Computed values

At the r²SCAN level, orthorhombic WRuPtPd (Pmmm) (remark: without LO-TO splitting) shows a highest zone-center phonon of 206 cm⁻¹.
At the r²SCAN level, cubic Ag3VTe4 (P-43m) (-2% biaxial strain in the (110) plane) (remark: without LO-TO splitting) shows a highest zone-center phonon of 261 cm⁻¹.
According to r²SCAN, rhombohedral LaNiSi2 (R-3m) (on the lattice of SrNiSi2) (remark: without LO-TO splitting) has a highest zone-center phonon of 320 cm⁻¹.
At the MACE-MPA-0 (machine-learned potential) level, tetragonal MnAg2AuS4 (I-42m) (+1% biaxial strain in the (001) plane, other dimensions held) (remark: doubtful: it relaxed to a cell whose proportions differ from the given one's by over 8%; without LO-TO splitting) shows a highest zone-center phonon of 336 cm⁻¹.
According to r²SCAN, trigonal SiC (P3m1) (+3% biaxial strain in the (11-20) plane, other dimensions held) (remark: without LO-TO splitting) has a highest zone-center phonon of 874 cm⁻¹. In the lab, unstrained SiC (3-layer polytype, F-43m) shows a highest zone-centre phonon of 795 cm⁻¹ (Raman).
At the GGA-PBEsol level, half-Heusler TaIrSn (remark: without LO-TO splitting) shows a highest zone-center phonon of 198 cm⁻¹.
At the r²SCAN level, hexagonal RbC (P-62m) (remark: without LO-TO splitting) shows a highest zone-center phonon of 1884 cm⁻¹.
At the GGA-PBEsol level, SnGe5Si2 (Cmm2) (+4.5% biaxial strain in the (001) plane, other dimensions held) (remark: without LO-TO splitting) shows a highest zone-center phonon of 339 cm⁻¹.